Computed values

[HSE06] zircon-type scandium arsenate (I41/amd): theoretical direct band gap = 5.952 eV
[WC] ZnSc2GeO6 (R-3): theoretical direct band gap = 3.892 eV
[HSE06+D3(BJ)] PtSe2I6 (P-1), using the PtSe2Br6 cell parameters: theoretical direct band gap = 1.542 eV
[r2SCANh] Sr2OIBr (Ima2), -0.75% (100) biaxial strain: theoretical direct band gap = 4.831 eV, elastic strain energy = 0.458 meV atom⁻¹, half-trace of the in-plane stress tensor (compression negative) = -0.336 GPa
[QSGW] lithium aluminum disulfide (I-42d): theoretical direct band gap = 5.731 eV
[HISS+SOC] ordered AgIn0.5Ga0.5Se0.5Te1.5 (P1), P = 2 GPa: theoretical direct band gap = 1.414 eV
[PBEsol] ordered In0.4Ga0.6N (Imm2): theoretical direct band gap = 0.446 eV; vs expt.: In0.4Ga0.6N (alloy, P63mc): band gap = 2.05 eV (film, optical transmission)
[r2SCAN+rVV10] TaRb2SBr5 (I4mm): theoretical direct band gap = 1.950 eV
[GW (G0W0 from r2SCAN)] AlB2N3 (Cmc21): theoretical direct band gap = 6.526 eV
[HSEsol] CdAuCuGeS3Te (P1), P = 4 GPa: theoretical direct band gap = 1.103 eV
[r2SCAN+rVV10+SOC] BiZn2Ba4AsSb2 (Pm): theoretical direct band gap = 0.333 eV
[PBE0] ordered Sc0.25Ga0.25Al0.5N (Cmmm): theoretical direct band gap = 4.299 eV
[HSE06] barium zincate (Cmcm): theoretical direct band gap = 3.850 eV
[B3PW91] AlGa2BAs4 (P-42m): theoretical direct band gap = 2.027 eV
[HSE06] AuCu2PSe4 (I-42m): theoretical direct band gap = 0.892 eV, m_h* (harmonic average over directions) = 0.253 m_e
[HSE06] ordered Cu2ZnSiSe2.5S1.5 (P1), +6.75% shear deformation between [001] and [100]: theoretical direct band gap = 2.047 eV
[HISS+SOC] dolomite-type BaB2SnO6: theoretical direct band gap = 7.061 eV
[LDA] strontium peroxide (Cmcm), +1.5% uniaxial strain parallel to [001]: theoretical direct band gap = 2.724 eV
[GW (G0W0 from r2SCAN)] ordered ZnS0.4Te0.6 (Imm2): theoretical direct band gap = 2.111 eV
[RS-DDH] lanthanum sesquisulfide (C2/m): theoretical direct band gap = 3.418 eV; vs expt.: La2S3 (γ, Th3P4-defect structure, I-43d): optical gap = 2.9 eV
[PBE0-1/3] BiSbO3 (Pna21), +3% uniaxial strain parallel to [100]: theoretical direct band gap = 4.641 eV
[DD-PBE0] magnesium nitride (R-3c), uniaxially strained by +1% along [0001], zero transverse strain: theoretical direct band gap = 2.342 eV; vs expt.: unstrained Mg3N2 (anti-bixbyite, Ia-3): band gap = 2.8 eV
[HSE06] ordered In0.6Al0.4P (Imm2): theoretical direct band gap = 2.297 eV; vs expt.: In0.6Al0.4P (alloy, P63mc): band gap = 2.23 eV (nanostructure, 300 K, photoluminescence)
[HSE06] TiBa3S4O (R3m): theoretical direct band gap = 3.227 eV